Calculated properties

compound & symmetry & system & measured & theory & remark & result \\
\hline
ordered Hf0.5Ti0.5N & #123 & constrained to the HfZrN2 lattice & - & DFT-PBEsol & - & N(E) within ~0.2 eV of EF 0.466 states/eV per atom; average vF 6.633 10⁵ m/s \\
C15 ZrV2 & #227 & +2.4% equibiaxial strain in (001) & - & DFT-PBEsol & - & lowest zone-center optical phonon frequency (negative if imaginary) 92.21 cm^-1 \\
wurtzite ZnSe & - & - & ZnSe (F-43m): electron mass 0.147 m_e (single crystal, polaron mass, two-photon magnetoabsorption) & WC & - & conduction-band effective mass 0.09 m0 \\
InGaMgO4 & #160 & +1% uniaxial deformation along [0001], cell otherwise fixed & - & DFT-PBEsol & - & conduction-band effective mass 0.24 m0 \\
Ga3AlP4 & Amm2 & at 6 GPa & - & GW (G0W0@PBEsol) & - & calculated min. direct gap 2.034 eV \\
MgPbAl4O8 & #216 & - & - & DFT-PBEsol & - & G_VRH 45.59 GPa; Young's modulus (Voigt–Reuss–Hill average) 125.6 GPa; elastic stiffness constant C11 224.8 GPa; elastic stiffness constant C12 143.9 GPa; elastic stiffness constant C44 49.38 GPa \\
Sr2ZrSnO6 & #87 & under biaxial strain of -2.4% in the (100) plane, other dimensions fixed & - & DFT-PBEsol & - & mean nearest-neighbor separation 2.127 Å; smallest first-neighbour distance of tin 2.005 Å; maximum distance from Sn to its first-shell neighbors 2.043 Å \\
TaNbC2 & P3m1 & on the lattice of TaNbN2 & - & LAK & - & calculated energy band gap 0.00 eV \\
SnGe & F-43m & - & - & DFT-PBEsol & - & volume 28.6 Å³ per atom \\
Hf2ZrSiS8 & #25 & under 4.5 GPa & - & HSEsol & - & calculated min. direct gap 1.039 eV \\
NaSb & #123 & - & - & DFT-PBEsol & doubtful & N(E) within ~0.2 eV of EF 0.351 states/eV per atom \\
Sr3FeN3 & #176 & - & - & DFT-r2SCAN & not the ground state & net spin moment 0.32 Bohr magnetons per atom \\
Al3PAsSb & P3m1 & - & - & DFT-PBE & - & ΔEf -0.37 eV/atom \\
InTe & - & freestanding sheet & - & DFT-r2SCAN & - & E_vac − E_VBM 5.67 eV \\
ordered Ge0.5Si0.5S2 & #82 & +3% uniaxial deformation along [001], cell otherwise fixed & - & PBE0@PBE & - & calculated energy band gap 4.11 eV \\
Ta & #229 & - & volume 18.01 Å³/atom (diffraction) & rSCAN & - & volume 18.1 Å³ per atom \\
Al2O3 & R3m & -1.2% uniaxial strain along [0001] & unstrained Al2O3 (R-3c): volume 8.49 Å³/atom (298 K, diffraction) & PBE+D4 & - & volume 9.0 Å³ per atom \\
Nb2Mo2S5Se3 & #156 & +2.4% equibiaxial strain in (0001) & - & r²SCAN+D3(BJ) & - & volume 20.3 Å³ per atom \\
Ru7Si4 & #187 & - & - & WC & - & calculated energy band gap 0.00 eV \\
wurtzite GaP & - & - & GaP (F-43m): volume 20.24 Å³/atom (diffraction) & revPBE & - & volume 21.3 Å³ per atom \\
CaNi2P2 & #139 & constrained to the LaNi2P2 lattice & - & PET-MAD-S 1.6 (machine-learned potential) & doubtful: it relaxed to a cell whose proportions differ from the given one's by over 8% & lowest zone-center optical phonon frequency (negative if imaginary) 112.9 cm^-1 \\
Y4As2S3 & #187 & - & - & DFT-PBEsol & - & ΔEf -1.67 eV/atom \\
Hg6S5Se & P-4m2 & - & - & DFT-PBEsol & doubtful & elastic stiffness constant C44 22.67 GPa; isotropic Poisson ratio (VRH) 0.387; longitudinal wave velocity of the polycrystalline aggregate 3.179 km/s; polycrystalline shear wave velocity 1.366 km/s; ΘD (elastic) 155.3 K \\
In2GaAlN4 & #82 & +3% equibiaxial strain in (001) & - & DFT-PBEsol & - & strain component in the direction normal to (001) -3.989 % \\